Simulation summary

crystal & space group & case & theory & remark & result & expt. \\
\hline
rhombohedral cadmium metastannate & - & Rh_Sn defect, 1 out of 8 & DFT (r2SCAN) & doubtful: the run may have ended in a false, metastable or unconverged electronic or spin state & largest spin moment on one atom 0.546 μB & - \\
CaYPd5Si2 & P4/mmm & Sc_Y defect, 1 out of 4 & r²SCAN+SOC & - & density of states within about 0.4 eV of the Fermi level 0.446 states/eV per atom & - \\
ScInW2O8 & P-3m1 & - & SevenNet-l3i5 (machine-learned potential) & - & volume 19.3 Å³/atom & - \\
NbNi2(001) & I4/mmm & film 15.6 angstroms in thickness & r²SCAN+rVV10 & - & work function 5.19 eV & - \\
Sc2SiSe & Cmcm & - & DFT (PBEsol) & - & volume 18.6 Å³/atom & - \\
tantalum diboride & I4_1/amd & - & N12 & - & density of states within about 0.2 eV of the Fermi level 0.309 states/eV per atom & - \\
Sc5Bi4Te & I4/m & Vac_Bi (q = 0) defect, 30-site supercell & hybrid DFT (HSE06) & - & density of states within about 0.4 eV of the Fermi level 0.340 states/eV per atom & - \\
Sr2Zn4In3Ge & C222 & Hg_Zn defect (site 2 of 3), 1 out of 12 & hybrid DFT (HSE06) & - & density of states within about 0.4 eV of the Fermi level 0.317 states/eV per atom & - \\
MgZn2Se2Te & P3m1 & Vac_Te (q = 0) defect (next to 3 Mg and 1 Zn), pure-element reservoirs, 48-atom supercell & PET-OMat-S (machine-learned potential) & - & formation energy 2.56 eV & - \\
Fe2PtNi & R-3m & - & EAM (force field) & - & volume 12.0 Å³/atom & - \\
PtS2Cl2 & C2/m & - & TASK & doubtful & hole mass (harmonic mean over directions) 0.416 m_e & - \\
NbRh2Al & P4/mmm & (110) surface, 8.1 Å film & DFT (r2SCAN) & - & density of states within about 0.2 eV of the Fermi level 0.802 states/eV per atom & - \\
CaMgIn & P-62m & - & PET-OMAD-S (machine-learned potential) & - & lowest optical phonon at the zone centre (negative if imaginary) 79.66 cm⁻¹ & - \\
PtAg & P4/nmm & (110) surface, 3.9 Å film & CHGNet 0.3.0 (machine-learned potential) & - & surface energy 0.88 J/m2 & - \\
Fe5Pt3 & Cmmm & Ga substituting for Pt (next to 8 Fe and 4 Pt), 1 in 12 & SevenNet-l3i5 (machine-learned potential) & doubtful: it relaxed to a cell whose proportions differ from the given one's by over 8% & substitution energy 0.25 eV & - \\
Sr2RuH6(110) & Fm-3m & film 10.6 angstroms in thickness & TM & doubtful: it includes the strain energy of another functional's geometry & surface energy 0.86 J/m2 & - \\
In2GaAl3N6 & R3 & - & DD-r²SCANH & - & computed widest gap near the Fermi level 3.273 eV; computed gap between filled and empty levels 3.273 eV & - \\
ordered Zr0.5Ti0.5O2(100) & P-42_1m & film 9.4 angstroms in thickness & hybrid DFT (HSE06) & - & computed band gap 4.62 eV & bulk Zr0.5Ti0.5O2 (alloy, Pbcn): band gap = 3.65 eV (diffuse reflectance at room temperature) \\
Rh2ZnIn5(001) & P4_2/m & film 3.6 angstroms in thickness & r²SCAN+rVV10 & - & work function 4.09 eV & - \\
Ti2Ru3Sb2(11-20) & R3m & film 4.4 angstroms in thickness & HSEsol & - & electron affinity 3.95 eV & - \\
ordered Mg0.5Cd0.5S(100) & Pna2_1 & film 3.5 angstroms in thickness & PET-OMat-S (machine-learned potential) & - & surface energy 0.32 J/m2 & - \\
silicon monotelluride & R-3m & 2D sheet, thickness of 3 layers & HISS & - & computed band gap 0.00 eV & bulk SiTe (amorphous): optical gap = 1.24 eV (mobility edge to mobility edge transition, pump-probe reflectivity) \\
AgBiSnS4 & Imma & Al substituting for Sn, 1 in 4 & hybrid DFT (HSE06) & doubtful: the k-mesh, or the interpolation on it, may be too coarse & computed widest gap near the Fermi level 0.805 eV & - \\
W7Mo5(100) & C2/m & film 20.0 angstroms in thickness & DFT (r2SCAN) & - & computed band gap 0.00 eV & - \\
ScRh2NiB & P4/mmm & Mn substituting for Rh, 1 in 12 & r²SCAN+rVV10 & - & density of states within about 0.4 eV of the Fermi level 0.219 states/eV per atom; spin polarisation near the Fermi level -34.00 %; net spin moment of the cell 2.194 μB; largest spin moment on one atom 2.546 μB & - \\
Nb2CSe2 & P-3m1 & N substituting for C, 25% N & DFT (LDA) & - & density of states within about 0.4 eV of the Fermi level 0.243 states/eV per atom & - \\
NbIrIn & P-62m & - & DFT (PBEsol) & without LO-TO splitting & highest zone-center phonon 234 cm-1 & - \\
Ge2Sb2SeTe4 & Cm & (010) surface, 5.9 Å film & DFT (LDA) & - & ionization potential 4.74 eV & - \\
Ti2NbMn3 & P4/mmm & Vac_Mn (q = 0) defect (next to 4 Nb and 4 Ti), pure-element reservoirs, 24-atom supercell & DFT (r2SCAN) & doubtful & formation energy 1.69 eV & - \\
Zn2ZrGe2(001) & Cmcm & film 7.6 angstroms in thickness & HISS & - & density of states within about 0.2 eV of the Fermi level 0.313 states/eV per atom & - \\
PdTl2Br2Cl4(100) & I4/mmm & film 13.9 angstroms in thickness & DFT (PBEsol) & - & ionization potential 6.83 eV & - \\
Y3Pt2Si3(110) & Cmcm & film 7.8 angstroms in thickness & optPBE-vdW & - & density of states within about 0.2 eV of the Fermi level 0.690 states/eV per atom & - \\